fcc Pt by DFT-PBE => mean atomic volume 15.6 Å³/atom; vs observed: volume = 15.08 Å³/atom (diffraction)